r²SCAN predicts that UMn$_2$Si$_2$ [#139] has a volume of 16.6 Å³/atom. Experiment gives it a volume of 15.75 Å³/atom (diffraction).

r²SCAN predicts that monoclinic UY2Li3S6 [C2/m] has a volume of 20.9 Å³/atom.

r²SCAN predicts that Sr$_2$CaZn [#99] has a volume of 38.8 Å³/atom.

r²SCAN gives Sc$_4$AuCBi [#63] a volume of 20.5 Å³/atom.

r²SCAN+rVV10 predicts that Ca$_2$GaBr [#11] has a volume of 26.9 Å³/atom.

r²SCAN predicts that Hf$_2$ZnGe$_2$ [#12] has a volume of 17.3 Å³/atom.

r²SCAN predicts that Sc$_2$ZrSn [#123] has a volume of 22.8 Å³/atom.

r²SCAN predicts that La$_6$MgIn [#123] has a volume of 33.4 Å³/atom.

r²SCAN predicts that Sc$_2$Rh$_3$Sn [#164] has a volume of 16.4 Å³/atom.

r²SCAN predicts that Sc$_5$Bi$_2$ [#63] has a volume of 24.6 Å³/atom.

r²SCAN gives LaNi$_4$Ge$_2$ [#140] a volume of 14.6 Å³/atom.

r²SCAN predicts that Ir$_2$CrSi [#139] has a volume of 13.3 Å³/atom.